Calculated properties

Task: estimate the DFT-HSE06 result for Hg8Cd7SbO16 in C2/m.
Answer: average volume per atom 16.6 Å3/atom

Task: estimate the DFT-r2SCAN result for Pr₂Pd₂Ag in P4/mbm, #127 (remark: 4f moments left out).
Answer: magnetization M 0.00 μB per atom

Q: What does DFT-r2SCAN give for V4C3 in Cmmm?
A: The ΔHf is -0.58 eV/atom.

Task: estimate the HSE06+D3 result for BaIn₂Te₄ in Cccm, #66.
Answer: average volume per atom 35.4 Å3/atom

Q: What does optB86b-vdW give for Ta₂Te₃ in C2/m, #12?
A: The average volume per atom is 26.2 Å3/atom.
Experimentally, it has a volume of 25.83 Å³/atom (diffraction).

Task: estimate the DFT-r2SCAN result for a (01-18)-oriented ScFeCo₂ surface in R-3m, #166.
Answer: E_surf 2.24 J/m2

Task: estimate the DFT-r2SCAN result for La₃SbO₃ in C2/m, #12.
Answer: mass density 6.26 g/cm³, E_compound − E_competing phases -12 meV atom⁻¹ and cohesive energy (E_coh) 6.35 eV/atom

Task: estimate the DFT-HSE06 result for Ca₂NbO₄ in Pbam, #55.
Answer: calculated Eg^SOC 1.93 eV

Q: What does DFT-r2SCAN give for Mo16Ni31Sb in Fmm2?
A: The magnetization M is 0.00 μB per atom.

Task: estimate the DFT-r2SCAN result for Li₂O in P4₂/mnm, #136.
Answer: magnetization M 0.00 μB per atom

Q: What does DFT-r2SCAN give for Zr4NbTe4 in I4/m?
A: The average volume per atom is 24.9 Å3/atom.

Task: estimate the r²SCAN+rVV10 result for Li2BaBi2 in I4/mmm.
Answer: average volume per atom 28.6 Å3/atom

Task: estimate the r²SCAN+rVV10 result for TaWS₄ in Pm, #6.
Answer: ΔHf -1.05 eV/atom

Q: What does DFT-r2SCAN give for Ag₇ZnCr₈Hf₈S₃₂ in Fmm2, #42?
A: The shear modulus is 28 GPa and the modulus of elasticity in tension is 75 GPa.

Q: What does DFT-r2SCAN give for 8-MnP₄?
A: The magnetization M is 0.00 μB per atom.

Task: estimate the r²SCAN+rVV10 result for In4AsP3 in Amm2.
Answer: equilibrium morphology flatness 1

Task: estimate the G₀W₀@r²SCAN result for Bi₅Nb₃O₁₅ in Pnc2, #30.
Answer: calculated G₀W₀ quasiparticle band gap 2.85 eV

Task: estimate the DFT-r2SCAN result for Y4Al4O11 in P1.
Answer: ΔHf -3.46 eV/atom

Q: What does RPBE give for the (001) surface of Zr2Sb in I4/mmm (remark: on (001), next to Zr)?
A: The Ea(H₂O(g) dissociative adsorption, RPBE) is 0.39 eV, the DFT-RPBE H₂O dissociation barrier relative to the adsorbed molecule is 0.81 eV, the DFT-RPBE transition state energy for dissociative chemisorption of H₂O is 0.39 eV and the RPBE energy of H₂O fragments coadsorbed on neighboring sites is -1.21 eV.

Task: estimate the DFT-r2SCAN result for Y₆Co₂Ga in Immm, #71.
Answer: mass density 5.35 g/cm³, E_compound − E_competing phases 19 meV atom⁻¹, cohesive energy (E_coh) 4.33 eV/atom and Fermi-level density of states 0.65 per eV per atom

Task: estimate the DFT-r2SCAN result for a (111)-oriented MnPd₇ surface in Fm-3m, #225.
Answer: adsorption energy of intact CH₄ (r²SCAN) -0.10 eV

Q: What does DFT-r2SCAN give for Pt₃ZnB in P-62m, #189?
A: The shear modulus is 49 GPa and the modulus of elasticity in tension is 135 GPa.

Task: estimate the DFT-r2SCAN result for Sc₂Co₂Al in Immm, #71.
Answer: shear modulus 47 GPa and modulus of elasticity in tension 124 GPa

Task: estimate the DD-r²SCANH with spin-orbit coupling result for ZnSnN₂ in Pmc2₁, #26.
Answer: calculated Eg 1.32 eV

Q: What does DFT-r2SCAN give for a (111)-oriented GdNiC₂ surface in Amm2, #38?
A: The adsorption energy of intact H₂O (r²SCAN) is -0.84 eV.

Task: estimate the DFT-HSE06 result for ordered Ba₀.₈Sr₀.₂O in I4/m, #87.
Answer: calculated Eg 3.49 eV

Q: What does DFT-r2SCAN give for MnNb3S6 in P6322?
A: The K0 is 75 GPa.

Task: estimate the a search for hops corrected in HSE06 (with a learned potential, which alone relaxed some or all structures) result for CaMn3(P2O7)2 in P21/c.
Answer: HSE06-calculated migration energy Em of Cu_i along the easiest route 1.102 eV

Task: estimate the DFT-r2SCAN result for a (10-11)-oriented Na₈Tl₇Ni₈ScF₄₈ surface in P312, #149.
Answer: E_surf 0.47 J/m2

Task: estimate the DFT-r2SCAN result for YV₃O₉ in C222₁, #20.
Answer: EST (electron) 0.59 eV and depth of the electron polaron state below the conduction band minimum 1.50 eV

Task: estimate the r²SCAN+rVV10 result for Rb₃PaSe₄ in Cmmm, #65.
Answer: average volume per atom 34.7 Å3/atom

Task: estimate the DFT-r2SCAN result for UTcIr₂ in P4/mmm, #123.
Answer: mass density 18.51 g/cm³, E_compound − E_competing phases -51 meV atom⁻¹, cohesive energy (E_coh) 7.08 eV/atom and Fermi-level density of states 0.64 per eV per atom